compound & space group & case & method & remark & result & lab value \\
\hline
Mn2SSe2 & - & sheet, two layers, turned 180°, Se over S & r²SCAN+rVV10 & - & WF 5.7 eV & - \\
tetragonal AgHf$_{2}$MgPd$_{2}$Zr$_{2}$ & P4mm, tetragonal & periodic 1/1 multilayer & SCAN & - & computed energy band gap 0.0 eV & - \\
rhombohedral ordered Al$_{0.5}$Ga$_{0.5}$N & R3m, rhombohedral & periodic 1/1 multilayer & r²SCAN & - & bulk modulus K 205 GPa & - \\
InGaSSe2 & - & sheet, two layers, turned 180°, Se over Ga & r²SCAN+D3(BJ) & - & interlayer binding energy E$_{b}$ of the two sheets 0.271 J/m² & - \\
Zr2Pd4ZnGa & P-6m2 & 2 + 2 superlattice & GGA-PBEsol & - & formation energy per atom -0.7 eV per atom & - \\
orthorhombic AgAl$_{4}$CoNiPt & Pmm2, orthorhombic & periodic 2/2 multilayer & rVV10 & - & volume 14 Å^3/atom & - \\
HfTiZr2Ta4Ge4 & P4mm & 1 + 1 superlattice & DFT-LDA & - & computed energy band gap 0.0 eV & - \\
cubic ordered Nb$_{3}$Te$_{0.5}$S$_{0.5}$ & Pm$\bar{3}$, cubic & periodic 1/1 multilayer & r²SCAN & - & density of electronic states g(E) within roughly 0.4 eV on either side of the Fermi level 0.529 states/eV per atom & - \\
tetragonal lanthanum iridium nickel arsenide (La$_{2}$Ir$_{3}$NiAs$_{4}$) & P$\bar{4}$m2, tetragonal & - & GGA-PBEsol & - & formation energy per atom -0.8 eV per atom & - \\
monoclinic Cu$_{5}$Au$_{5}$Sn$_{2}$ intermetallic & P2$_{1}$, monoclinic & periodic 2/2 multilayer & HSE & - & volume 16 Å^3/atom & - \\
GdAl2 & P6/mmm & - & PET-OMat-S (machine-learned potential) & - & volume 21 Å^3/atom & - \\
orthorhombic MgFePt$_{2}$ intermetallic & Pmmm, orthorhombic & - & GGA-PBEsol & - & density of electronic states g(E) within roughly 0.4 eV on either side of the Fermi level 0.636 states/eV per atom; spin polarisation in the vicinity of the Fermi level -56.59 %; largest local magnetic moment (spin contribution) 3.063 μ_B; orbital magnetic moment of the most magnetic element 0.045 μ_B & - \\
PSe$_{2}$Ti$_{2}$ & - & isolated sheet & r²SCAN+D3(BJ) & - & formation energy per atom -1.2 eV per atom & - \\
orthorhombic AsCu$_{3}$S$_{2}$Se$_{2}$ & Cmm2, orthorhombic & periodic 1/1 multilayer & GGA-PBEsol & - & formation energy per atom -0.2 eV per atom & - \\
rock-salt GaTe & Fm$\bar{3}$m, cubic & - & r²SCAN & - & volume 25 Å^3/atom & GaTe (C2/m): volume 29.94 Å³/atom (diffraction) \\
CsRb3Pt2Bi2Sb2 & Amm2 & 1 + 1 superlattice & GGA-PBEsol & doubtful & hole conductivity effective mass (directional harmonic mean) 0.200 m_e & - \\
monoclinic iridium rhodium germanide (IrRhGe$_{2}$) & P2$_{1}$/c, monoclinic & periodic 2/2 multilayer & GGA-PBEsol & - & volume 15 Å^3/atom & - \\
rhombohedral Hf$_{4}$CuZnGa$_{2}$ intermetallic & R$\bar{3}$m, rhombohedral & - & r²SCAN & - & volume 18 Å^3/atom & - \\
NbVReMoB4 & Amm2 & 2 + 2 superlattice & PET-OMAD-S (machine-learned potential) & - & formation energy per atom -0.6 eV per atom & - \\
orthorhombic ordered Mg$_{0.5}$Zn$_{0.5}$S$_{0.5}$Se$_{0.25}$Te$_{0.25}$ & Pmm2, orthorhombic & periodic 1/1 multilayer & GGA-PBEsol & - & computed energy band gap 1.0 eV & - \\
MgZnO2 & P3m1 & 3 + 3 superlattice & PET-OMat-S+D3(BJ) (machine-learned potential) & - & polycrystalline shear modulus in the Voigt-Reuss-Hill approximation 44.64 GPa; polycrystalline Young's modulus (Hill) 119.7 GPa; Poisson's ratio from the Hill-averaged bulk and shear moduli 0.341; isotropic aggregate V$_{P}$ 6.634 km/s; transverse wave speed c$_{T}$ in a polycrystalline solid 3.259 km/s; θ$_{D}$ from the mean sound velocity 475.7 K & - \\
Ni2Au & P-3m1 & - & DFT-LDA & - & density of electronic states g(E) within roughly 0.4 eV on either side of the Fermi level 1.458 states/eV per atom; spin polarisation in the vicinity of the Fermi level -53.78 %; largest local magnetic moment (spin contribution) 0.552 μ_B & - \\
ZrTiGe2O8 & P2/c & 2 + 2 superlattice & MS2 & - & m$_{e}$* 4.93 m_e & - \\
Ba2Au3Al4As & P-4m2 & - & PET-OMat-S (machine-learned potential) & - & formation energy per atom -0.6 eV per atom & - \\
Mg4ZnHgAs4 & P3m1 & 1 + 1 superlattice & GGA-PBEsol & - & elastic tensor component C$_{44}$ 23.30 GPa; median energy of optical transitions 2.808 eV; Poisson's ratio from the Hill-averaged bulk and shear moduli 0.309; isotropic aggregate V$_{P}$ 4.230 km/s; transverse wave speed c$_{T}$ in a polycrystalline solid 2.223 km/s; θ$_{D}$ from the mean sound velocity 269.9 K & - \\
cubic MnCr intermetallic & Pm$\bar{3}$m, cubic & periodic 1/1 multilayer & MACE-MPA-0 (machine-learned potential) & - & volume 12 Å^3/atom & - \\
Ti2Pt3 & Cmcm & - & vdW-DF-cx & doubtful: it includes the strain energy of another functional's geometry & formation energy per atom -0.9 eV per atom & - \\
cubic CdF$_{3}$K & - & - & BLYP+D3(BJ) & doubtful: it includes the strain energy of another functional's geometry & formation energy per atom -2.6 eV per atom & - \\
monoclinic CHf$_{2}$N$_{2}$Zr$_{2}$ & P2, monoclinic & periodic 2/2 multilayer & rev-vdW-DF2 & - & density of electronic states g(E) within roughly 0.4 eV on either side of the Fermi level 0.494 states/eV per atom & - \\
tetragonal LaTa$_{2}$Sn$_{2}$ intermetallic & I4/mmm, tetragonal & - & r²SCAN & - & density of electronic states g(E) within roughly 0.4 eV on either side of the Fermi level 0.370 states/eV per atom & - \\
Zr2Si & I4/mcm & - & BLYP & - & density of electronic states g(E) within roughly 0.4 eV on either side of the Fermi level 0.621 states/eV per atom & - \\
cadmium bromide (CdBr$_{2}$) & - & isolated sheet & DFT-LDA & - & valence band maximum below the vacuum level 7.3 eV & - \\